Experiment gives unstrained BP (F-43m) a band gap of 2.2 eV (powder, optical spectroscopy).
Q: What does HLE17 give for hexagonal BP (boron monophosphide) in P6_3/mmc ((0001) biaxial strain, ε = -0.75%)?
A: The calculated energy gap is 1.21 eV.

Task: estimate the DFT-PBEsol result for cubic strontium niobium selenide SrNbSe3 in Pm-3m.
Answer: electronic DOS in a window of about ±0.2 eV centered on the Fermi energy 0.344 states/eV per atom

Task: estimate the SevenNet-l3i5 (machine-learned potential) result for Sr3Cu2Zn2As4 in P-3m1 (+2.4% biaxial strain in the (0001) plane, other dimensions held).
Answer: strain energy per atom 11.38 meV atom⁻¹ and average in-plane stress (tensile positive) 3.136 GPa

Task: estimate the hybrid DFT (HSE06) result for rhombohedral RbKSrCr2O8 in R3m ((0001) biaxial strain, ε = +1.5%).
Answer: out-of-plane strain ε⊥ for the (0001) orientation -0.888 %

Q: What does DFT-PBEsol give for monoclinic SnSi2O6 in C2?
A: The V/N is 14.1 Å³/atom.

Task: estimate the HSE12 result for rhombohedral SrHfS3 (strontium hafnium sulfide) in R-3.
Answer: lowest photon energy hν with α ≥ 10 μm⁻¹ 3.891 eV, spectral reflectance at 589 nm 17.51 %, real part of the complex refractive index at 589 nm 2.439, imaginary refractive index (589 nm) 0.000, real part of the complex refractive index at 193 nm 2.301 and imaginary refractive index (193 nm) 1.081

Task: estimate the DFT (r2SCAN) result for NpPd2Ge2 in I4/mmm.
Answer: electronic DOS in a window of about ±0.2 eV centered on the Fermi energy 0.701 states/eV per atom, spin polarization around the Fermi energy 9.15 % and maximum atom-resolved spin moment 3.898 Bohr magnetons

Experimentally, unstrained Cu2ZnGeS4 (orthorhombic, Pmn21) has a density of 4.34 g/cm³ (experimental density).
Task: estimate the DFT (r2SCAN) result for orthorhombic Cu2ZnGeS4 (CZGS) in Ama2 ((100) biaxial strain, ε = +0.75%).
Answer: unit-cell parameter a 7.655 Å, lattice constant b 7.532 Å, unit-cell edge length c 10.54 Å, density 4.298 g/cm^3, mean NN distance 2.261 Å and shortest S nearest-neighbour distance 2.221 Å

Q: What does r2SCAN+rVV10+SOC give for hexagonal intermetallic TaCu3Al2 in P6_3/mmc?
A: The V/N is 13.5 Å³/atom.

Task: estimate the DFT (r2SCAN) result for orthorhombic intermetallic ScTa2In3 in Cmmm.
Answer: formation energy per atom -0.05 eV atom⁻¹

Q: What does DFT-PBEsol give for monoclinic La3Al15Si5O37 in Cc (remark: doubtful: the cell isn't fully relaxed)?
A: The harmonic average of the effective mass of holes over crystal directions is 7.351 m₀, the Voigt–Reuss–Hill shear modulus is 60.86 GPa, the Young's modulus E in the Hill approximation is 153.4 GPa, the Poisson's ratio νH in the Hill approximation is 0.260 and the isotropic aggregate VP is 6.659 km s⁻¹.

Experiment gives unstrained RuSi (P213) a band gap of 0.26 eV (electrical transport).
Q: What does HISS give for FeSi-type ruthenium monosilicide in P2_13 ((111) biaxial strain, ε = +1.5%)?
A: The calculated energy gap is 0.99 eV.

Q: What does hybrid DFT (HSE06) give for monoclinic lithium mercury thallium telluride LiHg2TlTe4 in C2 (remark: doubtful: it includes the strain energy of another functional's geometry)?
A: The total energy with respect to the I-42m-ordered phase is 1.600 meV atom⁻¹.

Q: What does hybrid DFT (HSE06) give for LaSbO4 in I41/a?
A: The calculated Eg^dir is 4.594 eV.

Task: estimate the SevenNet-0 (machine-learned potential) result for V2InN in P63/mmc.
Answer: Voigt–Reuss–Hill shear modulus 33.58 GPa, Young's modulus E in the Hill approximation 91.70 GPa, elastic stiffness c11 152.7 GPa, elastic stiffness c12 87.00 GPa, elastic stiffness c13 92.45 GPa and elastic stiffness c33 178.8 GPa

Q: What does DFT-PBEsol give for Cr5NiTe8 in P2/m (-1% biaxial strain in the (001) plane)?
A: The magnetization M is 1.01 Bohr magnetons per atom.

Q: What does r2SCAN+rVV10 give for orthorhombic tungsten vanadium selenide WVSe4 in Cmm2?
A: The density is 7.389 g/cm^3, the mean NN distance is 2.495 Å, the unit-cell parameter a is 3.326 Å, the lattice constant b is 12.96 Å, the unit-cell edge length c is 5.744 Å and the average distance from the V site to its 6 nearest neighbors is 2.491 Å.

Q: What does HISS give for Fe2Ir4Au3 in C2/m?
A: The calculated energy gap is 0.00 eV.

Q: What does PET-OMat-S+D3(BJ) (machine-learned potential) give for triclinic HgGa2SSe3 in P1?
A: The lowest Γ-point phonon frequency excluding acoustic modes (imaginary reported as negative) is 47.19 1/cm.

Task: estimate the SCAN result for Ca4H6BrCl in C2/m (-3% uniaxial strain along [010]).
Answer: calculated Eg^dir 2.380 eV

Task: estimate the DFT (r2SCAN) result for rhombohedral Pb2CGe in R3m (under uniaxial strain of +1.5% in the [0001] direction, other dimensions fixed).
Answer: mean NN distance 2.438 Å, shortest C nearest-neighbour distance 2.307 Å and longest C–neighbour distance in the first coordination sphere 2.458 Å

Q: What does DFT (r2SCAN) give for orthorhombic intermetallic Zr2NiPd in Pmc2_1?
A: The density is 8.089 g/cm^3, the mean NN distance is 2.691 Å, the unit-cell parameter a is 4.284 Å, the lattice constant b is 5.291 Å, the unit-cell edge length c is 6.296 Å and the average distance from the Pd site to its 9 nearest neighbors is 2.777 Å.

Task: estimate the DFT (r2SCAN) result for tetragonal SrPO3 in I4/mmm (remark: doubtful).
Answer: harmonic average of the effective mass of holes over crystal directions 0.794 m₀

Q: What does DFT-PBEsol give for tetragonal Hf2Cu2GaSiAs2 in P-4m2?
A: The elastic stiffness c33 is 178.3 GPa, the elastic stiffness c44 is 84.91 GPa, the Poisson's ratio νH in the Hill approximation is 0.260, the isotropic aggregate VP is 4.977 km s⁻¹, the polycrystalline transverse sound velocity is 2.833 km s⁻¹ and the elastic-constant Debye temperature TD is 374.9 K.

Task: estimate the r2SCAN+rVV10 result for trigonal Ti3WSe3Te5 in P3m1.
Answer: V/N 25.5 Å³/atom

Q: What does rSCAN give for orthorhombic intermetallic WNbPt2 in Cmmm (at the lattice parameters of WMoPt2)?
A: The electronic DOS in a window of about ±0.2 eV centered on the Fermi energy is 0.697 states/eV per atom and the Fermi-surface average of vF is 4.573 10⁵ m/s.

Task: estimate the SCAN+rVV10 result for triclinic Fe4As3PSe4 in P-1 (P-1 configuration, 40% heteroatomic pairs) (remark: doubtful: it includes the strain energy of another functional's geometry).
Answer: formation energy per atom -0.29 eV atom⁻¹

In experiments on InGaS3 (P61), the band gap is 2.73 eV (imaging spectroscopic ellipsometry).
Task: estimate the DD-RSH-CAM result for orthorhombic indium gallium sulfide InGaS3 in Cmc2_1.
Answer: calculated energy gap 3.26 eV

Q: What does GAM give for monoclinic Zn4SbP3Br4 in Cm (remark: doubtful: it includes the strain energy of another functional's geometry)?
A: The formation energy per atom is -0.45 eV atom⁻¹.

Task: estimate the SevenNet-0 (machine-learned potential) result for Ba2SrZr2SnO9 in P-3m1.
Answer: formation energy per atom -2.93 eV atom⁻¹

Q: What does DFT (r2SCAN) give for rhombohedral Pb7STe6 in R-3m (under 8 GPa)?
A: The unit-cell parameter a is 4.369 Å, the unit-cell edge length c is 74.57 Å, the density is 9.086 g/cm^3, the mean NN distance is 3.070 Å, the shortest Pb nearest-neighbour distance is 2.910 Å and the longest Pb–neighbour distance in the first coordination sphere is 3.122 Å.

Q: What does HISS give for trigonal intermetallic CoCu5Al4 in P3m1 (remark: doubtful: the run may have ended in a false, metastable or unconverged electronic or spin state)?
A: The magnetization M is 0.19 Bohr magnetons per atom.